Computed values

AgF6S16Sb (space group #15), at 1 GPa by HSE06+D3(BJ) (remark: without LO-TO splitting) -> maximum zone-center phonon frequency (no LO-TO splitting) 660 1/cm
Al3Co2Ti3 (space group #189) by GGA-PBEsol (remark: without LO-TO splitting) -> maximum zone-center phonon frequency (no LO-TO splitting) 371 1/cm
zinc-blende AlAs (space group F-43m), -3% biaxial strain in the (001) plane, other dimensions held by GGA-PBEsol (remark: without LO-TO splitting) -> maximum zone-center phonon frequency (no LO-TO splitting) 382 1/cm [expt.: unstrained AlAs (zinc blende, F-43m): highest zone-centre phonon 363 cm⁻¹ (Raman)]
Au4Ca5Mg (space group #123) by SevenNet-0 (machine-learned potential) (remark: without LO-TO splitting) -> maximum zone-center phonon frequency (no LO-TO splitting) 177 1/cm
MgZnS2 (space group P-4m2), +1.5% biaxial strain in the (001) plane, other dimensions held by vdW-DF3-opt2 (remark: without LO-TO splitting) -> maximum zone-center phonon frequency (no LO-TO splitting) 335 1/cm
Hg3Mg3Se5Te (space group #156) by GGA-PBEsol (remark: without LO-TO splitting) -> maximum zone-center phonon frequency (no LO-TO splitting) 292 1/cm
RbK4CuBi2 (space group R-3m) by GGA-PBEsol (remark: without LO-TO splitting) -> maximum zone-center phonon frequency (no LO-TO splitting) 221 1/cm
PPdRu (space group #216) by HSE06 hybrid DFT (remark: without LO-TO splitting) -> maximum zone-center phonon frequency (no LO-TO splitting) 328 1/cm